DFT (PBEsol) run on tetragonal hafnia, -3.6% biaxial (001) strain at constant perpendicular cell length finished: energy relative to the unstrained cell = 62.72 meV/atom, mean in-plane stress, positive in tension = -27.42 GPa
WC run on chalcopyrite silver aluminium sulfide finished: formation energy = -0.77 eV/atom
DFT (PBE) run on HgAlInO2Se2 (C2, No. 5) finished: density = 5.309 g/cm³, mean distance to the nearest neighbour = 2.113 Å, lattice constant a = 7.824 Å, lattice constant b = 10.31 Å, lattice constant c = 5.495 Å, β of the conventional cell = 131.3 °
DFT-LDA run on Ca2BiTaO6 (calcium bismuth tantalum oxide) (I4/m, No. 87) finished: lattice constant a = 5.696 Å, lattice constant c = 8.341 Å, density = 6.947 g/cm³, mean distance to the nearest neighbour = 2.088 Å
PET-MAD-S 1.6+D3(BJ) (machine-learned potential) run on Ga4TeSe3 (P3m1, No. 156), -3% (0001) biaxial strain finished: energy relative to the unstrained cell = 17.10 meV/atom, mean in-plane stress, positive in tension = -3.735 GPa
DFT (PBE) run on PbZnS2 (R-3m), at 2 GPa (remark: doubtful: the gap is so narrow that the bands may be crossed or inverted) finished: computed band gap = 0.13 eV
DFT-LDA run on vanadium disulfide (VS2), 2D sheet, at the lattice parameters of TaS2 finished: density of states within about 0.2 eV of the Fermi level = 0.793 states/eV per atom, spin polarisation near the Fermi level = 5.35 %, largest spin moment on one atom = 0.416 μB
DFT (PBEsol) run on intermetallic Ru5Ni3 (Pmm2, No. 25) finished: formation energy = 0.13 eV/atom
DFT (PBEsol) run on iron oxyfluoride (FeOF) (Pmn21, No. 31), -3.6% (001) biaxial strain finished: magnetic moment = 0.00 μB/atom
DFT (PBEsol) run on HfSi2C3 (Cmc21) finished: lowest optical phonon at the zone centre (negative if imaginary) = 125.1 cm⁻¹
DFT (PBE) run on Pb3C2Ge (C2221) finished: density = 8.588 g/cm³, mean distance to the nearest neighbour = 2.410 Å, lattice constant a = 5.771 Å, lattice constant b = 16.84 Å, lattice constant c = 5.716 Å, mean distance from the Pb site to its first shell of neighbours = 2.375 Å
DFT-LDA run on intermetallic Pd2NiCd (Pmm2, No. 25), at the lattice parameters of Pd2NiZn finished: magnetic moment = 0.06 μB/atom
DFT (PBEsol) run on CoNi2Si6 (cobalt nickel silicide) (P-3m1, No. 164), uniaxial strain ε = +1.2% along [0001] finished: volume = 12.8 Å³/atom
HSE06@PBE run on lead tellurite (PbTeO3) (P21/m, No. 11), uniaxial strain ε = +1% along [010] finished: computed band gap = 3.42 eV
DFT (PBE) run on MgSiO3 (R3c), -1.2% biaxial strain in the (0001) plane finished: volume = 8.5 Å³/atom [expt.: unstrained MgSiO3 (Pbca): volume = 10.42 Å³/atom (diffraction)]
DFT (PBEsol) run on magnesium aluminum hydride (MgAl2H8), 2D sheet, +0.5% equibiaxial in-plane strain finished: computed band gap = 4.43 eV
DFT-LDA run on InBN2 (R3m, No. 160) (remark: without LO-TO splitting) finished: highest zone-center phonon = 1172 cm-1
MACE-MPA-0 (machine-learned potential) run on CsPbSnCl5 (cesium lead tin chloride) (Fmmm, No. 69) finished: shear modulus (Hill average) = 5.38 GPa, Young's modulus (Hill average) = 13.65 GPa, Poisson's ratio (Hill average) = 0.268, longitudinal speed of sound in a polycrystal = 2.074 km/s, transverse speed of sound in a polycrystal = 1.167 km/s, elastic Debye temperature = 120.0 K
MACE-MPA-0 (machine-learned potential) run on ReMoO6 (P4/mmm), +1% uniaxial strain along [100] finished: volume = 14.1 Å³/atom
PET-OMAD-S (machine-learned potential) run on TiHfSi4 (titanium hafnium silicide) (F222, No. 22) (remark: without LO-TO splitting) finished: highest zone-center phonon = 388 cm-1
PBE+U run on FeZn2O3 (iron zinc oxide) (C2/c, No. 15) finished: largest spin moment on one atom = 3.720 μB
MACE-MPA-0+D3(BJ) (machine-learned potential) run on NaLiS2 (sodium lithium sulfide) (P63/mmc, No. 194) finished: volume = 18.4 Å³/atom
DFT (PBE) run on cadmium sulphide (CdS) (Cmc21, No. 36) finished: density = 4.582 g/cm³, mean distance to the nearest neighbour = 2.570 Å, lattice constant a = 4.204 Å, lattice constant b = 7.281 Å, lattice constant c = 6.842 Å, mean distance from the Cd site to its 4 nearest neighbours = 2.571 Å [expt.: CdS (wurtzite, zincblende): density = 4.82 g/cm³ (300 K)]
DFT (PBE) run on MnP-type nickel monosilicide, at 4 gigapascals finished: density of states within about 0.2 eV of the Fermi level = 0.264 states/eV per atom